Au₄Hf₃ (R3̄, No. 148) | SevenNet-0 (machine-learned potential) | elastic stiffness constant C44: 16.90 GPa | polycrystalline Poisson's ratio ν (Hill average): 0.441 | longitudinal wave velocity of the polycrystalline aggregate: 3.315 km/s | transverse acoustic velocity vT in polycrystalline form: 1.077 km/s | ΘD (elastic): 135.7 K
Al2AsSb (R3m) | PET-MAD-S 1.6 (machine-learned potential) | elastic stiffness constant C44: 30.46 GPa
bismuth chromite (R32, No. 155) | PET-OMat-S (machine-learned potential) | elastic stiffness constant C44: 58.74 GPa
F₂I₂KY (R3m, No. 160) | SevenNet-l3i5+D3(BJ) (machine-learned potential) | elastic stiffness constant C44: 11.25 GPa | polycrystalline Poisson's ratio ν (Hill average): 0.327
C₂SiZr (P3m1, No. 156) | PET-OMat-S (machine-learned potential) | elastic stiffness constant C44: 9.55 GPa | polycrystalline Poisson's ratio ν (Hill average): 0.379
Cd₃S₂Te (P3m1, No. 156) | LDA (remark: doubtful) | elastic stiffness constant C44: 13.67 GPa | polycrystalline Poisson's ratio ν (Hill average): 0.392 | longitudinal wave velocity of the polycrystalline aggregate: 3.736 km/s | transverse acoustic velocity vT in polycrystalline form: 1.577 km/s | ΘD (elastic): 177.3 K
antiperovskite tetracobalt nitride, constrained to the Mn₄N lattice | PBEsol | elastic stiffness constant C44: 84.71 GPa | maximum local spin moment: 1.909 μB; vs lab value: Co4N (Pm-3m): ordered moment = 1.43 μB (film, for Co, 300 K, XMCD)
Co₆Fe₆NiPt (P4mm, No. 99) | PET-OMat-S (machine-learned potential) | elastic stiffness constant C44: 116.4 GPa | polycrystalline Poisson's ratio ν (Hill average): 0.339 | longitudinal wave velocity of the polycrystalline aggregate: 5.194 km/s | transverse acoustic velocity vT in polycrystalline form: 2.563 km/s | ΘD (elastic): 377.0 K
Co₂FeNi (P4/mmm, No. 123) | EAM (force field) | elastic stiffness constant C44: 104.8 GPa | polycrystalline Poisson's ratio ν (Hill average): 0.342 | longitudinal wave velocity of the polycrystalline aggregate: 5.250 km/s | transverse acoustic velocity vT in polycrystalline form: 2.576 km/s | ΘD (elastic): 384.9 K
Sc7GaN8 (R-3m) | PET-OMat-S (machine-learned potential) | elastic stiffness constant C44: 103.2 GPa
In3Al2NP4 (R3m) | GFN1-xTB (tight binding) | elastic stiffness constant C44: 21.71 GPa
ordered Cu₂P₀.₅As₀.₅ (P4mm, No. 99) | MACE-MPA-0 (machine-learned potential) | elastic stiffness constant C44: 16.00 GPa
AlAs₃GaIn (P3m1, No. 156) | PBE (remark: doubtful) | elastic stiffness constant C44: 28.62 GPa | polycrystalline Poisson's ratio ν (Hill average): 0.274 | Vickers hardness HV from an empirical formula: 4.531 GPa | longitudinal wave velocity of the polycrystalline aggregate: 4.517 km/s | transverse acoustic velocity vT in polycrystalline form: 2.522 km/s | ΘD (elastic): 283.6 K
ClHf₂PSi₂ (P4mm, No. 99) | PET-OMAD-S (machine-learned potential) | elastic stiffness constant C44: 87.38 GPa
C₂NTa₃W₃ (P3, No. 143) | SevenNet-l3i5 (machine-learned potential) | elastic stiffness constant C44: 100.1 GPa | polycrystalline Poisson's ratio ν (Hill average): 0.358 | longitudinal wave velocity of the polycrystalline aggregate: 4.673 km/s | transverse acoustic velocity vT in polycrystalline form: 2.198 km/s | ΘD (elastic): 312.5 K
Al2PN (R3m) | PET-OMat-S (machine-learned potential) | elastic stiffness constant C44: 55.10 GPa | polycrystalline Poisson's ratio ν (Hill average): 0.269 | Vickers hardness HV from an empirical formula: 9.092 GPa | longitudinal wave velocity of the polycrystalline aggregate: 8.398 km/s | transverse acoustic velocity vT in polycrystalline form: 4.723 km/s | ΘD (elastic): 631.4 K